Crystal & Space group & Case & Functional & Remark & Result & measured \\
\hline
rhombohedral Hf$_2$Ir$_2$LuRu$_2$Ti & R$\bar{3}$m & - & DFT-r2SCAN & the magnetic order is undecided & net spin moment 0.05 μ_B/atom & - \\
tetragonal GeMn$_2$O$_6$ & P4$_2$/mnm & element: O & r2SCAN+U & - & surface oxygen vacancy formation energy 0.16 eV & - \\
monoclinic GaPo$_2$Rb & C2/c & - & DFT-r2SCAN & - & density 5.72 g cm⁻³; energy above the lowest-energy combination of other phases 21 meV atom⁻¹; cohesive energy E$_c$ 2.63 eV/atom & - \\
tetragonal NdOsSi & P4/nmm & face: (0 0 1) & r2SCAN+rVV10 & - & area-weighted mean surface energy from the Wulff construction 1.34 J m⁻²; Wulff area ratio A$_{hkl}$/A$_{total}$ for the dominant form 48 %; flatness of the equilibrium crystal habit 2.41; Wulff shape elongation 1; sphericity Ψ of the equilibrium particle shape 0.82; 5 nm particle formation energy -0.427 eV/atom & - \\
tetragonal VW$_4$ & I4/mmm & - & DFT-r2SCAN & - & formation energy from the elements -0.07 eV/atom & - \\
orthorhombic CaK$_2$O$_4$Ti & Pbcm & - & r2SCAN+rVV10 & - & density 3.49 g cm⁻³; energy above the lowest-energy combination of other phases 72 meV atom⁻¹; cohesive energy E$_c$ 5.32 eV/atom & - \\
Hf2Si3 & P-4m2 & - & DFT-r2SCAN & - & atomic volume 17.6 A^3/atom & - \\
orthorhombic AlI$_8$Nb & Cmcm & - & r2SCAN+rVV10 & - & formation energy from the elements -0.61 eV/atom & - \\
eta-phase (Nb$_3$Ni$_2$Si) & - & (211) surface plane, NM calculation & DFT-PBEsol & - & surface energy σ 2.73 J m⁻² & - \\
tetragonal Al$_4$CuRb$_2$Si$_2$ & I4/mmm & - & r2SCAN+rVV10 & - & formation energy from the elements -0.14 eV/atom & - \\
cubic neodymium hexaboride & Pm$\bar{3}$m & - & DFT-r2SCAN & - & density 4.93 g cm⁻³; energy above the lowest-energy combination of other phases -94 meV atom⁻¹; electronic density of states at the Fermi level N(E$_F$) 0.10 per eV per atom & density 4.93 g/cm³ (cubic, 298 K) \\
Ba3Ta2O8 & R-3m & - & DFT-HSE06 & - & formation energy from the elements -3.06 eV/atom & - \\
MnAlSi & C2/c & - & DFT-r2SCAN & - & formation energy from the elements -0.20 eV/atom & - \\
monoclinic AgLiP$_2$S$_6$ & C2/m & - & an optimally tuned hybrid (PBE-based) & - & tuned short-range Fock exchange fraction α 35.0 %; spread of the WF selected for tuning 1.97 Å² & - \\
cubic B$_6$Co$_8$Mg$_3$Ni$_{12}$ & Fm$\bar{3}$m & - & DFT-r2SCAN & the magnetic order is undecided & maximum local magnetic moment 1.32 μB; net magnetization 0.44 T; magnitude of the spin polarization at the Fermi level 44 %; energy advantage of parallel spin alignment over the best alternative arrangement 4 meV per magnetic atom & - \\
Ni4B2P & Pnma & - & DFT (LDA) & - & formation energy from the elements -0.39 eV/atom & - \\
tetragonal LaOF & P4/nmm & - & an estimate of Ce³⁺'s light (PBEsol ΔSCF and a learned potential's force constants, scaled to measurement) & - & predicted energy of the 5d–4f luminescence of Ce³⁺ 3.45 eV & - \\
BaSnF6 & R-3 & - & rev-vdW-DF2 & - & formation energy from the elements -3.19 eV/atom & - \\
La6TaO12 & R-3 & - & DFT-r2SCAN & - & calculated energy gap 0.00 eV & - \\
rhombohedral HfKN$_2$O$_2$Zr$_2$ & R3m & - & DFT-r2SCAN & - & bulk elastic modulus 160 GPa & - \\
double perovskite Ba$_2$O$_6$ScTa & Fm$\bar{3}$m & - & PBE0 & - & calculated energy gap 5.45 eV & band gap 4.66 eV (powder, diffuse reflectance) \\
tetragonal Ac$_2$O$_9$Ti$_3$ & I4/mcm & - & DFT-r2SCAN & - & net spin moment 0.00 μ_B/atom & - \\
orthorhombic Au$_7$Hf$_2$Y (051) surface & Pmmn & - & DFT-r2SCAN & - & surface energy σ 1.23 J m⁻² & - \\
hexagonal sodium fluoride & P6$_3$/mmc & - & DD-r2SCANH & - & offset of the lowest direct gap above the band gap computed with DD-r²SCANH 0.00 eV & - \\
NaCu2ScSi2Se6 & C2 & - & DFT-HSE06 & - & calculated direct band gap 2.70 eV; calculated energy gap including spin-orbit interaction 2.49 eV & - \\
orthorhombic Ag$_2$Cu$_2$Rb$_2$S$_8$TiW & Pma2 & - & DFT-r2SCAN & the magnetic order is undecided & net spin moment 0.02 μ_B/atom & - \\
tetragonal BiTa$_2$ & P4/nmm & - & DFT-r2SCAN & - & calculated energy gap 0.00 eV & - \\
RbAl4Sb3Te2 & P-4m2 & - & r2SCAN+rVV10 & - & rigidity modulus 22 GPa; modulus of elasticity 56 GPa & - \\
orthorhombic C$_3$ScTa$_3$ & Cmcm & - & DFT-PBEsol & - & bulk elastic modulus 245 GPa & - \\
tetragonal B$_4$Br$_4$Sb & P4/nnc & - & DFT-HSE06 & - & calculated direct band gap 2.42 eV; calculated energy gap including spin-orbit interaction 2.13 eV & - \\
rhombohedral Ag$_{21}$BCd$_3$O$_{32}$Si$_7$ & R3 & - & DFT-r2SCAN & the magnetic order is undecided & maximum local magnetic moment 0.25 μB; net magnetization 0.07 T; magnitude of the spin polarization at the Fermi level 38 %; energy advantage of parallel spin alignment over the best alternative arrangement 2 meV per magnetic atom & - \\
Ir2Cd3 & P4132 & - & DFT-r2SCAN & - & bulk elastic modulus 157 GPa & - \\